Simulation summary

Crystal & Symmetry & Case & Theory & Calculated band gap [eV] & measured \\
\hline
Cl3 Cs5 Pt1 & P-62m & - & HSEsol & 2.20 & - \\
Cs1 I3 Y1 & P6$_3$/mmc & - & r²SCAN+rVV10 & 0.00 & - \\
lithium rubidium molybdate & Cc & - & HSE06 & 6.25 & - \\
sodium lutetium tetrafluoride & P4/mmm & - & HSE06 & 8.96 & - \\
Bi1 N1 Sr4 Te1 & I4mm & - & HSE06 & 1.34 & - \\
bismuth monoselenide & I-4 & - & HSE06 & 0.00 & - \\
Zn2SiO4-III & Pnma & - & HSE06 & 4.66 & Zn2SiO4 (willemite, R-3): band gap 5.4 eV \\
In2 Mg2 Se5 & C2 & - & DD-r²SCANH with spin-orbit coupling & 2.78 & - \\
Bi1 Ir1 Mg1 Na1 O6 & R3 & - & r2SCAN & 0.19 & - \\
ordered Cd$_{0.5}$Zn$_{0.5}$Te & R3m & - & HSE06 & 1.69 & - \\
zirconium boride & Cmmm & spin polarization neglected & PBE & 0.00 & - \\
ordered Na$_{0.5}$Li$_{0.5}$BF$_4$ & C2/m & - & PBE & 7.97 & - \\
Au1 Cs1 O2 & Cmcm & - & HSE06+D3 & 3.42 & - \\
S4 Si1 Sr2 & Ama2 & - & HSE06 & 4.43 & S4 Si1 Sr2 (P21/m): optical gap 4.35 eV (roughly, the onset of absorption, at an unstated temperature, by diffuse reflectance, on a powder) \\
AgInSnS4 & Imma & - & HSE06 & 1.49 & - \\
Br1 Li1 O4 & P2/c & - & HSE06 & 1.92 & - \\